Simulation summary

| Compound | Symmetry | System | Functional | Remark | Result | expt. |
|---|---|---|---|---|---|---|
| Ag2MoBr6 | R-3 | - | DFT-HSE06 | - | total magnetic moment per atom 0.22 μ_B/atom | - |
| Fe3Ni7 | C2/m | - | DFT-r2SCAN | - | total magnetic moment per atom 1.41 μ_B/atom | Fe0.3Ni0.7 (alloy, Fm-3m): saturation moment per atom 1.26 μB (magnetisation) |
| NiTaNb2W4 | C2/m | -3% biaxial strain in the (001) plane | DFT-PBEsol | - | volume 15.3 Å³/atom | - |
| C16H11N3 | P-1 | external pressure of 4 GPa | HLE16 | - | hole effective mass (harmonic mean over directions) 2.286 mₑ | - |
| Cr2Co3 | I4/mmm | external pressure of 20 GPa | MS-PBEl | - | DOS near EF (about ±0.2 eV) 1.010 states/eV per atom; largest local spin magnetic moment μ_spin 1.110 Bohr magnetons | - |
| V3S5Se | P3m1 | - | r2SCAN+D3(BJ) | - | formation energy -1.05 eV per atom | - |
| Ru3GaGe2 | P-6m2 | - | HSEsol | - | DOS near EF (about ±0.4 eV) 0.697 states/eV per atom | - |
| θ-Al2Cu | - | - | r2SCAN-L | - | formation energy -0.13 eV per atom | formation enthalpy -40.2 kJ/mol (θ) |
| V5Ir4Pd | P4/mmm | - | DFT-r2SCAN | - | theoretical band gap Eg 0.00 eV | - |
| PbCd3S4 | Pm | - | DFT-HSE06 | - | theoretical band gap Eg 1.68 eV | - |
| TiCoIrCu | P4222 | constrained to the TiCoIrAl lattice | r2SCAN+rVV10 | doubtful | DOS near EF (about ±0.4 eV) 0.699 states/eV per atom; spin polarization ratio near the Fermi energy -40.20 %; largest local spin magnetic moment μ_spin 1.707 Bohr magnetons | - |
| TiNi6P | P4/mmm | - | MACE-MPA-0 (machine-learned potential) | - | incompressibility 185 GPa | - |